Calculated properties

Ge2As2Te5 (P-3m1, no. 164), Cd incorporated on the Ge sublattice (Cd_Ge), 1/8 substitution by hybrid DFT (HSE06) => calculated widest gap near the Fermi level 0.693 eV, calculated gap between filled and empty levels 0.693 eV
HfZrS2Se2, P incorporated on the Se sublattice (P_Se) (site 1 of 4) in a sheet, 1/12 substitution by hybrid DFT (HSE06) => calculated widest gap near the Fermi level 1.365 eV, calculated gap between filled and empty levels 0.000 eV
ordered CdS0.5Se0.5 (I212121, no. 24) by hybrid DFT (HSE06) => calculated widest gap near the Fermi level 1.731 eV, calculated gap between filled and empty levels 1.731 eV
Ga6AlP7 (I-4m2, no. 119), In incorporated on the Ga sublattice (In_Ga) (site 1 of 3), doped with 16.7% indium by rMGGAC => calculated widest gap near the Fermi level 2.031 eV, calculated gap between filled and empty levels 2.031 eV
CuAuF5 (C2/c, no. 15) by GW (G0W0@r2SCAN) => calculated widest gap near the Fermi level 4.297 eV, calculated gap between filled and empty levels 4.297 eV
HfPtS2Se2 (P-3m1, no. 164), neutral Hf antisite on the Pt site (Hf_Pt), supercell size: 24 atoms by GW (G0W0@HSE06) => calculated widest gap near the Fermi level 1.167 eV, calculated gap between filled and empty levels 1.167 eV
Mg4CdZn3O8 (P3m1, no. 156) by DD-r2SCANH => calculated widest gap near the Fermi level 3.408 eV, calculated gap between filled and empty levels 3.408 eV
GeBi2Te4 (R-3m, no. 166), Mo incorporated on the Bi sublattice (Mo_Bi), 1/8 substitution by DD-RSH-CAM => calculated widest gap near the Fermi level 0.687 eV, calculated gap between filled and empty levels 0.687 eV, net spin moment of the cell 3 μB, largest spin moment on one atom 2.533 μB [expt.: undoped GeBi2Te4 (R-3m): band gap 0.2 eV (0 K)]
BaSbGaS4 (P21/m, no. 11) by hybrid DFT (HSE06) => calculated widest gap near the Fermi level 2.885 eV, calculated gap between filled and empty levels 2.885 eV
Ag2HgI4 (P-42m), Al substituting for Hg, 1 in 4 by DFT (r2SCAN) => calculated widest gap near the Fermi level 1.343 eV, calculated gap between filled and empty levels 0.000 eV [expt.: Ag2HgI4 (I-4): band gap 2.45 eV (nanostructure, diffuse reflectance)]
FrCdCl3 (P63/mmc, no. 194) by hybrid DFT (HSE06) => calculated widest gap near the Fermi level 5.031 eV, calculated gap between filled and empty levels 5.031 eV
trigonal Se (P3121), Cu substituting for Se, 3.7% Cu by r2SCAN+rVV10 => calculated widest gap near the Fermi level 0.323 eV, calculated gap between filled and empty levels 0.000 eV [expt.: undoped Se (P3121): band gap 1.8 eV (0 K)]
cadmium monosulfide (R3m, no. 160) by sX-LDA => calculated widest gap near the Fermi level 1.754 eV, calculated gap between filled and empty levels 1.754 eV [expt.: CdS (P63mc): band gap 2.4 eV (bulk)]
Sn2Ge2SeTe3 (R3m, no. 160) by hybrid DFT (HSE06) => calculated widest gap near the Fermi level 0.602 eV, calculated gap between filled and empty levels 0.602 eV
Rb4AuI2Cl (P2/m, no. 10), S incorporated on the Cl sublattice (S_Cl), 1/4 substitution by revM11 (remark: doubtful) => calculated widest gap near the Fermi level 6.617 eV
SrSn2Te3 (P-3m1), neutral O interstitial, 24-atom cell by M06-HF => calculated widest gap near the Fermi level 4.772 eV, calculated gap between filled and empty levels 4.772 eV
Cs3LaI6 (P42/m, no. 84), Sr incorporated on the La sublattice (Sr_La), 1/4 substitution by r2SCAN+rVV10 => calculated widest gap near the Fermi level 3.595 eV, calculated gap between filled and empty levels 0.000 eV
ordered ZnS0.25Se0.75 (P3m1, no. 156), neutral Cu interstitial (Cu_i), supercell size: 32 atoms by HSEsol (remark: doubtful) => calculated widest gap near the Fermi level 1.694 eV, net spin moment of the cell 0.000 μB, largest spin moment on one atom 0.000 μB
Zn5SeTe4 (I-4m2) by DFT (r2SCAN) => calculated widest gap near the Fermi level 1.639 eV, calculated gap between filled and empty levels 1.639 eV
silver aluminum ditelluride (I-42d, no. 122), Ti incorporated on the Al sublattice (Ti_Al), doped with 10% titanium by hybrid DFT (HSE06) => calculated widest gap near the Fermi level 1.875 eV, calculated gap between filled and empty levels 1.875 eV, net spin moment of the cell 1 μB, largest spin moment on one atom 0.968 μB [expt.: undoped AgAlTe2 (chalcopyrite, I-42d): band gap 2.2 eV]
cinnabar cadmium(II) telluride, Nb incorporated on the Cd sublattice (Nb_Cd), 1/12 substitution by hybrid DFT (HSE06) (remark: doubtful: the moment doesn't fit the electron count, so bands are partly filled on this k-mesh) => calculated widest gap near the Fermi level 0.594 eV, calculated gap between filled and empty levels 0.000 eV, net spin moment of the cell 1.75 μB, largest spin moment on one atom 1.317 μB [expt.: undoped CdTe (phase not stated): band gap 1.44 eV (298 K, one of two polymorphs)]
ZrSe2 (P63mc) by CAM-B3LYP => calculated widest gap near the Fermi level 3.719 eV, calculated gap between filled and empty levels 3.719 eV [expt.: ZrSe2 (P-3m1): band gap 1.2 eV]
anatase TiO2 (I41/amd), Se substituting for O, 1 in 20 by hybrid DFT (HSE06) => calculated widest gap near the Fermi level 2.032 eV, calculated gap between filled and empty levels 2.032 eV [expt.: undoped TiO2 (anatase, I41/amd): band gap 3.2 eV]
C3Se2Cl4 (P21/m) by DD-RSH-CAM => calculated widest gap near the Fermi level 3.449 eV, calculated gap between filled and empty levels 3.449 eV